Calculated properties

InAlTe3 (space group P21/m) by HSE06+D3 (remark: without LO-TO splitting) => highest optical phonon frequency at Γ 401 1/cm
antiperovskite Mn3HgN by r2SCAN meta-GGA (remark: not the ground state; without LO-TO splitting) => highest optical phonon frequency at Γ 576 1/cm
SrAgBi (space group P63/mmc) by r2SCAN meta-GGA (remark: without LO-TO splitting) => highest optical phonon frequency at Γ 133 1/cm
ordered Hf0.5Ti0.5Ag (space group P4mm) by PET-MAD-S 1.6 (machine-learned potential) (remark: without LO-TO splitting) => highest optical phonon frequency at Γ 242 1/cm
Ca3Al2Te6 (space group R3), -2% biaxial strain in the (0001) plane by r2SCAN meta-GGA (remark: doubtful: it relaxed to a cell whose proportions differ from the given one's by over 8%; without LO-TO splitting) => highest optical phonon frequency at Γ 332 1/cm
AuSn2Sb (space group R-3m), +3% (0001) biaxial strain, out-of-plane dimension fixed by DFT (PBEsol) (remark: without LO-TO splitting) => highest optical phonon frequency at Γ 104 1/cm
α-cristobalite SiO2 (space group P41212), +1% biaxial strain in the (110) plane by r2SCAN meta-GGA (remark: without LO-TO splitting) => highest optical phonon frequency at Γ 1204 1/cm; vs experiment: unstrained SiO2 (P41212): highest zone-centre phonon 1196 cm⁻¹ (powder, infrared spectroscopy)
NbZr2CN2 (space group Imm2) by PET-OMAD-S (machine-learned potential) (remark: without LO-TO splitting) => highest optical phonon frequency at Γ 606 1/cm
Li2CrOCl5 (space group Cm) by HSE06 hybrid DFT (remark: without LO-TO splitting) => highest optical phonon frequency at Γ 1107 1/cm
CdNbCu4 (space group F-43m) by HSE06 hybrid DFT (remark: without LO-TO splitting) => highest optical phonon frequency at Γ 322 1/cm
Ba2RuRhGe2 (space group P-4m2), +1% axial strain along [100] at fixed cross-section by HSE06 hybrid DFT (remark: without LO-TO splitting) => highest optical phonon frequency at Γ 267 1/cm
CaHfIrAl (space group F-43m) by r2SCAN meta-GGA (remark: without LO-TO splitting) => highest optical phonon frequency at Γ 314 1/cm
B2 ruthenium monosilicide, uniaxial strain ε = -2.4% along [111] by HSE06 hybrid DFT (remark: without LO-TO splitting) => highest optical phonon frequency at Γ 294 1/cm
yttrium pyrogermanate (space group C2/m), +2% (001) biaxial strain, out-of-plane dimension fixed by CHGNet 0.3.0+D3(BJ) (machine-learned potential) (remark: without LO-TO splitting) => highest optical phonon frequency at Γ 846 1/cm
half-Heusler ZrRuTe by DFT-LDA (remark: without LO-TO splitting) => highest optical phonon frequency at Γ 221 1/cm
boron nitride (space group Fmm2) by r²SCAN+rVV10 (remark: without LO-TO splitting) => highest optical phonon frequency at Γ 1373 1/cm; vs experiment: BN (hexagonal, AA' stacking, P63/mmc): highest zone-centre phonon 1366 cm⁻¹ (Raman spectroscopy)
Cd2Fe3Si (space group R-3m), under biaxial strain of +1.6% in the (0001) plane by r2SCAN meta-GGA (remark: without LO-TO splitting) => highest optical phonon frequency at Γ 410 1/cm
MoCo (space group Pmma) by HSE06 hybrid DFT (remark: without LO-TO splitting) => highest optical phonon frequency at Γ 264 1/cm
strontium phosphide (space group P-3m1) by r2SCAN meta-GGA (remark: doubtful: it relaxed to a cell whose proportions differ from the given one's by over 8%; without LO-TO splitting) => highest optical phonon frequency at Γ 231 1/cm
La5Ag (space group P4/mmm), under biaxial strain of +3% in the (110) plane by HSE12s (remark: without LO-TO splitting) => highest optical phonon frequency at Γ 95 1/cm
Li2CdSiSe2STe (space group Cm) by r2SCAN meta-GGA (remark: without LO-TO splitting) => highest optical phonon frequency at Γ 491 1/cm
ZrVPb (space group I4/mmm), on the lattice of ZrVSb by r2SCAN meta-GGA (remark: without LO-TO splitting) => highest optical phonon frequency at Γ 280 1/cm
W3Ru (space group Immm), on the lattice of V3Ru by DFT (PBEsol) (remark: without LO-TO splitting) => highest optical phonon frequency at Γ 301 1/cm
Mg3BAsO3 (space group P63/mmc) by SevenNet-l3i5 (machine-learned potential) (remark: without LO-TO splitting) => highest optical phonon frequency at Γ 1254 1/cm